DFT results

Compound & Space group & Case & Theory & V/N [Å3/atom] & experiment \\
\hline
CuAu-type InGaP2 & - & - & PBE & 23.5 & - \\
GeSi4 & R-3m & - & RPBE & 21.7 & - \\
Ag3In2Sn & P4/mmm, #123 & +1.5% uniaxial strain parallel to [100] & PBEsol & 20.2 & - \\
half-Heusler LuNiSb & - & - & PET-OMat-S+D3(BJ) (machine-learned potential) & 19.7 & volume = 20.04 Å³/atom (diffraction) \\
ScGaP2O8 & P-4, #81 & (001) biaxial strain, ε = -2% & r²SCAN & 16.5 & - \\
SnGe6Si & Cm, #8 & (001) biaxial strain, ε = -3% & PBEsol & 23.0 & - \\
CaZn2 & P63/mmc & - & PET-OMat-S (machine-learned potential) & 20.4 & - \\
Ru & Fm-3m & - & PBE & 13.8 & Ru (P63/mmc): volume = 13.57 Å³/atom (diffraction) \\